With DFT-PBEsol, we obtain for Li2Sn2O5 [Ccc2] (+1.5% uniaxial strain along [010], other dimensions held) an average distance from each atom to its closest neighbor of 1.942 Å, a shortest Sn nearest-neighbour distance of 1.914 Å and a maximum distance from Sn to its first-shell neighbors of 2.007 Å.
Calculations on VNbC2 [Imma] with PET-OMAD-S (machine-learned potential) yield an atomic volume of 10.0 Å3/atom.
With DFT-PBEsol, we obtain for AgMnO2 [Cmcm] (+1% biaxial strain in the (001) plane) (remark: doubtful) a DOS near EF (about ±0.2 eV) of 0.175 states/eV per atom and a spin polarization P close to the Fermi level of 60.61 %.
Experiment gives SiS2 (Ibam) a volume of 24.96 Å³/atom (diffraction). Calculations on orthorhombic SiS2 [Ibam] with PBEsol+D3 yield an atomic volume of 22.2 Å3/atom.
In the lab, MgO (Fm-3m) shows a formation enthalpy of -601.7 kJ/mol (periclase, 298 K, coarse crystals). With MS2, we obtain for rock-salt MgO (remark: doubtful: it includes the strain energy of another functional's geometry) a heat of formation of -2.77 eV/atom.
Calculations on Pb2ZrSnO6 [Cm] with DFT-PBE yield a directionally averaged hole effective mass (harmonic mean) of 0.629 m_0.
Calculations on HfSn3S6Se2 [Cm] with MACE-MPA-0 (machine-learned potential) yield a shear modulus (VRH average) of 20.58 GPa and an isotropic Young's modulus in the Voigt–Reuss–Hill (VRH) scheme of 51.25 GPa.
Experiment gives NbN (ε, hexagonal, P63/mmc) a formation enthalpy of -234 kJ/mol. With DFT-PBE, we obtain for zinc-blende NbN a heat of formation of -0.74 eV/atom.
With DFT-PBEsol, we obtain for Cd4SSeTe2 [P3m1] (-1% uniaxial strain along [0001]) a mean transverse strain ε_trans of 0.323 %.
Calculations on Ca2OTe [R-3m] with SevenNet-0 (machine-learned potential) yield an atomic volume of 22.9 Å3/atom.
Calculations on TaCrN2 [P-6] with DFT-PBEsol yield a magnetization M of 0.30 μB per atom.
Calculations on Fe6PtCu [P4/mmm] (on the lattice of Fe6PtAu) with vdW-DF-cx yield a computed band gap Eg of 0.00 eV.
With DFT-r2SCAN, we obtain for AlN [P-6m2] a ΔE relative to the ZB phase of 868.8 meV atom⁻¹.
Calculations on Nb2Cu [P4/mmm] (on the lattice of Ga2Cu) with DFT-PBEsol yield a DOS near EF (about ±0.2 eV) of 0.684 states/eV per atom, a ⟨vF⟩ of 4.577 10⁵ m/s, a shear modulus (VRH average) of 39.95 GPa, an isotropic Young's modulus in the Voigt–Reuss–Hill (VRH) scheme of 113.1 GPa, an elastic stiffness constant C11 of 291.4 GPa and an elastic stiffness constant C12 of 165.0 GPa.
Calculations on Fe3Co5 [Pmm2] (-1.6% biaxial strain in the (010) plane) with MEAM (force field) yield an atomic volume of 11.2 Å3/atom.
Calculations on Ag2PdBr4 [P4/mmm] with HSE06@PBE yield a computed direct band gap of 1.933 eV.
Calculations on Fe2CoCu [Pmmm] (on the lattice of Fe2CoPd) with WC yield a computed band gap Eg of 0.00 eV.
Calculations on Ba3Ca3GaBiO2 [P-4m2] with revPBE+D3(BJ) (remark: doubtful) yield a DOS near EF (about ±0.2 eV) of 0.199 states/eV per atom.
Calculations on awaruite (Ni3Fe) with DFT-PBE yield a bulk elastic modulus of 195 GPa.
With DFT-r2SCAN, we obtain for A15 Mo3Ga [Pm-3n] (+0.75% uniaxial strain along [001]) a DOS near EF (about ±0.2 eV) of 0.428 states/eV per atom, an elastic strain energy of 0.932 meV atom⁻¹ and an axial stress under uniaxial loading (tensile positive) of 2.833 GPa.
Calculations on LaAgSTe [P21/c] (-0.8% biaxial strain in the (010) plane) with DFT-PBEsol yield a computed direct band gap of 0.621 eV.
With DFT-PBE, we obtain for TiCrN2 [P-3m1] a magnetization M of 0.59 μB per atom.
With SevenNet-0 (machine-learned potential), we obtain for alpha-GeTe [R3m] (-1.5% biaxial strain in the (11-20) plane) a lowest Γ-point phonon frequency excluding acoustic modes (imaginary reported as negative) of 73.99 cm^-1.
With DFT (LDA), we obtain for ordered WS0.5Se1.5 [P-6m2] (-2% uniaxial strain along [11-20]) an elastic strain energy of 5.266 meV atom⁻¹ and an axial stress under uniaxial loading (tensile positive) of -4.662 GPa.
In experiments on unstrained CdGa2Se4 (I-4), the volume is 25.28 Å³/atom (diffraction). With SevenNet-l3i5 (machine-learned potential), we obtain for defect chalcopyrite CdGa2Se4 (-1.5% biaxial strain in the (001) plane) an atomic volume of 26.8 Å3/atom.
Calculations on FeCo2CSn [P4/mmm] with SevenNet-0 (machine-learned potential) yield an atomic volume of 11.5 Å3/atom.
Calculations on beta-Sn3N4 with PET-MAD-S 1.6 (machine-learned potential) yield a heat of formation of 0.20 eV/atom.
Calculations on Mn3CoNi8 [P4/mmm] with DFT (LDA) yield a magnetization M of 0.94 μB per atom.
Calculations on Ru2CoNiSi8 [R3m] with DFT-PBE yield an atomic volume of 14.1 Å3/atom.
With PBE+U, we obtain for Ag8Cu3Cr2O10 [Cm] a magnetization M of 0.32 μB per atom.
With MACE-MPA-0 (machine-learned potential), we obtain for Ga2In2AsSb3 [Pm] a shear modulus (VRH average) of 21.44 GPa, an isotropic Young's modulus in the Voigt–Reuss–Hill (VRH) scheme of 55.52 GPa, a Poisson's ratio (Voigt–Reuss–Hill average) of 0.295, a calculated Vickers hardness (empirical relation) of 3.237 GPa, a polycrystalline longitudinal elastic wave velocity vl of 3.711 km/s and a transverse sound velocity vt of the polycrystalline aggregate of 2.001 km/s.
With WC, we obtain for rock-salt HfC [Fm-3m] (+1% uniaxial strain along [001]) a DOS near EF (about ±0.2 eV) of 0.145 states/eV per atom.